Compound	Space group	Case	Theory	Theoretical bandgap [eV]	measured
KY2CuS4	No. 63	-	r²SCANh	1.77	-
HfTiO4	Cmmm	-	hybrid DFT (HSE06)	3.62	HfTiO4 (orthorhombic, Pbcn): optical gap 3.42 eV (nanostructure, nanocrystalline sputtered film, allowed indirect transition, optical transmission)
MgZn3O4	No. 8	-	PBE+D3	1.24	MgZn3O4 (alloy, P63mc): band gap 3.83 eV (film, optical absorption)
MoSSe	No. 186	uniaxial strain ε = -0.8% along [1-100]	HSE06@PBE	1.13	MoSSe (P3m1): optical gap 1.78 eV (film, 1 layer, 0 K, photoluminescence of the neutral exciton)
Ba2ZrSnO6	P4/mmm	-	AM05	2.87	BaZr0.5Sn0.5O3 (alloy, Pm-3m): band gap 4.2 eV (UV-vis diffuse reflectance at room temperature)
VS2	-	2D sheet, under an in-plane biaxial strain of +2%	hybrid DFT (HSE06)	0.67	-
Ga4Te2SeS	No. 156	-	PBE0	1.78	-
Ga2AlN3	P3m1	-	HSE06@PBE	3.69	Ga2AlN3 (alloy, P63mc): band gap 4.09 eV (film, photoluminescence peak)
2H-MoTe2	No. 194	1 GPa	HSE06@PBE	1.01	MoTe2 (2H, P63/mmc) at ambient pressure: band gap 0.88 eV (300 K, infrared measurement at ambient conditions)
PdAu	No. 166	-	DFT (r2SCAN)	0.00	-
Cu2GaScO4	P-3m1	on the lattice of Cu2GaAlO4	LDA (VWN)	1.51	-
Ta8C3N5	Pmm2	Pmm2 order with 46% unlike pairs	DFT (LDA)	0.00	-
SnO2	P63mc	-	HSEsol	3.08	SnO2 (rutile, P42/mnm): band gap 3.6 eV (direct, low temperature)
Na2ClF	P4/mmm	-	DFT (r2SCAN)	5.92	-
ZrPtS4	No. 10	(100) in-plane biaxial strain of -3%, no out-of-plane cell relaxation	r²SCAN+rVV10	0.58	-
Zr2SnSiO8	No. 119	(001) in-plane biaxial strain of +2%, no out-of-plane cell relaxation	DFT (PBEsol)	3.09	-
InFeNP	No. 25	(001) biaxial strain, ε = -1.5%	DFT (PBEsol)	0.00	-
Sc2GaAlO6	No. 187	uniaxial strain ε = -1.6% along [0001]	DFT (PBE)	3.38	-
Cs5Cl3Br2	No. 65	ε = +2% along [010], all other strain components zero	vdW-DF-cx	4.98	-
cubic SrZrO3	No. 221	structure relaxed from Pmmm at 5 GPa	r²SCANh	4.84	-
TiSi2O6	No. 5	uniaxial strain ε = -3.6% along [010]	PBE+U	4.25	-
SnZrBi2Br2	-	sheet	MS2	0.00	-
AlTaO4	No. 36	-	DFT (PBEsol)	3.28	-
TeSe5	No. 1	-	HSEsol	0.79	-